HISS predicts that ordered Cd0.25Zn0.75S (R3m, No. 160) has a calculated energy gap of 3.19 eV. Measurements on Cd0.25Zn0.75S (alloy, P63mc) find a band gap of 3.2 eV (film, optical absorption).